First-principles data

Compound  Symmetry  System  Theory  Remark  Result  lab value
Cu3In3Sn2  No. 99  -  r2SCAN meta-GGA  -  cell length a 3.167 Å; unit cell dimension c 15.93 Å; D_calc 8.030 g/cm^3; average nearest-neighbour interatomic distance 2.868 Å  -
rutile niobium dioxide  No. 136  -  SevenNet-l3i5 (machine-learned potential)  -  average volume per atom 12.2 Å3/atom  NbO2 (I41/a): volume = 11.71 Å³/atom (diffraction)
MgAl  R-3m  -  AM05  -  density of states N(E) averaged over approximately E_F ± 0.2 eV 0.416 states/eV per atom; ⟨v_F⟩ 11.82 10⁵ m/s  -
RbGeBrI2  Cm  +2.4% uniaxial strain along [001]  DFT (PBEsol)  doubtful  shortest Rb–neighbor distance in the first coordination shell 3.716 Å  -
Ba2ZrTiO6  P4/mmm  +1.5% shear strain between [001] and [100]  DFT (PBEsol)  -  average nearest-neighbour interatomic distance 2.176 Å; shortest Ba–neighbor distance in the first coordination shell 2.874 Å; longest Ba bond length in the first coordination shell 2.909 Å  -
Ge2Sb2Se2Te3  No. 8  -1.2% isotropic strain within the (001) plane  MACE-MPA-0 (machine-learned potential)  -  average volume per atom 29.9 Å3/atom  -
LiCl  P63mc  -  PBE+D3  doubtful: it includes the strain energy of another functional's geometry  formation energy from the elements -1.98 eV per atom  LiCl (Fm-3m): formation enthalpy = -408.7 kJ/mol, or -2.1179 eV/atom (298.15 K)
B3AlP2As2  No. 8  -  DFT (PBEsol)  doubtful  G_VRH 78.44 GPa; modulus of elasticity (Hill average) 192.8 GPa; ν (Hill average) 0.229; Vickers hardness predicted by an empirical model 11.85 GPa; aggregate compressional wave velocity V_P 7.600 km/s; transverse sound velocity v_t of the polycrystalline aggregate 4.506 km/s  -